{"compound": "AlB2N2P", "space_group": "Cm", "system": "uniaxial ε_[001] = -1.5%, ε⊥ = 0", "method": "HSE06@PBE", "calculated energy gap [eV]": 1.64}
{"compound": "CdSbSnBr", "space_group": "Pmmn", "method": "vdW-DF-cx", "density of states within about 0.2 eV of the Fermi energy [states/eV per atom]": 0.267}
{"compound": "gamma-GaSe", "space_group": "R3m", "system": "ε_biax = +1.2% in the (0001) plane", "experimental value": "GaSe (phase not stated): hole mass 0.5 m_e (density-of-states, approximate value, p-type, Hall constant)", "method": "r²SCAN+D3(BJ)", "harmonic mean of the directional hole effective masses [mₑ]": 0.285, "energy relative to the unstrained structure [meV/atom]": 2.549, "average of the two in-plane principal stresses (tension taken as positive) [GPa]": 1.419}
{"compound": "MgGeSSe", "space_group": "R3m", "method": "HSE", "calculated energy gap [eV]": 1.36}
{"compound": "1T-SnSe2", "space_group": "P-3m1", "system": "+1% biaxial strain in the (0001) plane", "experimental value": "unstrained SnSe2 (CdI2 type (C6), P-3m1): band gap 1.0 eV (indirect)", "method": "PBEsol+D3(BJ)", "calculated energy gap [eV]": 0.00}
{"compound": "YAlO3", "space_group": "R-3c", "experimental value": "YAlO3 (perovskite, Pnma): formation enthalpy -1813.4 kJ/mol (298 K)", "method": "GGA-PBE", "remark": "doubtful: it includes the strain energy of another functional's geometry", "heat of formation [eV atom⁻¹]": -3.32}
{"compound": "CdZnO2", "space_group": "P3m1", "system": "ε_biax = +1.5% in the (0001) plane", "method": "GGA-PBE", "frequency of the lowest Γ-point optical mode (negative values denote imaginary frequencies) [cm-1]": 70.09}
{"compound": "Eu2NiGa10", "space_group": "I4/mmm", "method": "PBE+U", "heat of formation [eV atom⁻¹]": -0.40}
{"compound": "TiWGe2Si2", "space_group": "C2", "method": "rSCAN", "remark": "doubtful: it includes the strain energy of another functional's geometry", "heat of formation [eV atom⁻¹]": -0.22}
{"compound": "KLaHfTiO6", "space_group": "F-43m", "method": "MACE-MPA-0 (machine-learned potential)", "heat of formation [eV atom⁻¹]": -3.25}
{"compound": "Sr2ZrTiO6", "space_group": "I4/m", "system": "uniaxial [001] strain of -1%", "method": "r²SCAN", "calculated lowest direct bandgap [eV]": 3.141}
{"compound": "InZn4As3", "space_group": "P4/mmm", "method": "PW91", "calculated energy gap [eV]": 0.00}
{"compound": "SnSiO4", "space_group": "Cmmm", "method": "GGA-PBEsol", "a [Å]": 6.278, "b-axis length [Å]": 6.436, "lattice constant c [Å]": 2.956, "mass density [g/cm3]": 5.861, "average nearest-neighbor distance ⟨dNN⟩ [Å]": 1.844}
{"compound": "TlCu3HfSe4", "space_group": "P-43m", "method": "GGA-PBEsol", "cell volume per atom [Å³/atom]": 25.4}
{"compound": "SiO2", "space_group": "Fd-3m", "experimental value": "volume 15.04 Å³/atom (diffraction)", "method": "PET-MAD-S 1.6 (machine-learned potential)", "cell volume per atom [Å³/atom]": 16.9}
{"compound": "Ta3Hf2C5", "space_group": "C2/m", "method": "revTPSS", "cell volume per atom [Å³/atom]": 11.5}
{"compound": "cubic V3Si", "experimental value": "volume 13.03 Å³/atom (diffraction)", "method": "GGA-PBEsol", "cell volume per atom [Å³/atom]": 12.5}
{"compound": "36R-ZnS", "space_group": "R3m", "experimental value": "ZnS (phase not stated): band gap 3.6 eV (300 K)", "method": "PBEsol0", "calculated energy gap [eV]": 3.87}
{"compound": "cubic Laves phase YAl2", "experimental value": "bulk modulus 80 GPa", "method": "r²SCAN", "incompressibility [GPa]": 85}
{"compound": "cubic Laves phase ScNi2", "method": "vdW-DF-C09", "calculated energy gap [eV]": 0.00}
{"compound": "MgZn2O3", "space_group": "P3m1", "system": "ε_biax = +0.75% in the (0001) plane", "method": "SevenNet-l3i5 (machine-learned potential)", "cell volume per atom [Å³/atom]": 12.4}
{"compound": "TiTlAlAs2", "space_group": "P-4m2", "method": "GGA-PBEsol", "a [Å]": 3.935, "lattice constant c [Å]": 7.952, "mass density [g/cm3]": 5.786, "average nearest-neighbor distance ⟨dNN⟩ [Å]": 2.654}
{"compound": "YLaTa2O8", "space_group": "C2", "method": "MACE-MPA-0 (machine-learned potential)", "cell volume per atom [Å³/atom]": 13.3}
{"compound": "Zn2SeTe", "space_group": "P3m1", "method": "r²SCAN", "harmonic mean of the directional hole effective masses [mₑ]": 0.268}
{"compound": "Li6SnWS8", "space_group": "P-42m", "method": "GGA-PBEsol", "remark": "doubtful: the gap is so narrow that the bands may be crossed or inverted", "calculated energy gap [eV]": 0.08}
{"compound": "Ca2SnO4", "space_group": "Pbam", "system": "+2.4% shear strain between [100] and [010]", "method": "CHGNet 0.3.0+D3(BJ) (machine-learned potential)", "energy relative to the unstrained structure [meV/atom]": 1.406, "shearing stress (τ) [GPa]": 1.427}
{"compound": "TiBiFe2O6", "space_group": "R3", "method": "GGA-PBEsol", "density of states within about 0.2 eV of the Fermi energy [states/eV per atom]": 0.778, "spin polarisation near the Fermi level [%]": 17.95, "maximum site-projected spin moment [μB]": 3.540}
{"compound": "CdHg4ZnTe6", "space_group": "Cm", "method": "GGA-PBEsol", "remark": "without LO-TO splitting", "highest phonon wavenumber at q = 0 (without LO–TO splitting) [cm-1]": 167}
{"compound": "cubic CsSnBr3", "method": "PBE+D3(BJ)", "calculated lowest direct bandgap [eV]": 0.322}
{"compound": "Si", "space_group": "Pm-3m", "experimental value": "Si (Fd-3m): density 2.35 g/cm³ (298 K)", "method": "GGA-PBE", "a [Å]": 2.530, "mass density [g/cm3]": 2.881, "average nearest-neighbor distance ⟨dNN⟩ [Å]": 2.530, "min. Si–1NN distance [Å]": 2.530, "longest Si bond length in the first coordination shell [Å]": 2.530}
{"compound": "AuFeV2O7", "space_group": "C2", "method": "GGA-PBE", "remark": "doubtful", "electron effective mass m* [mₑ]": 2.03}
{"compound": "Mo3Ti", "space_group": "Pm-3n", "method": "GGA-PBEsol", "heat of formation [eV atom⁻¹]": 0.00}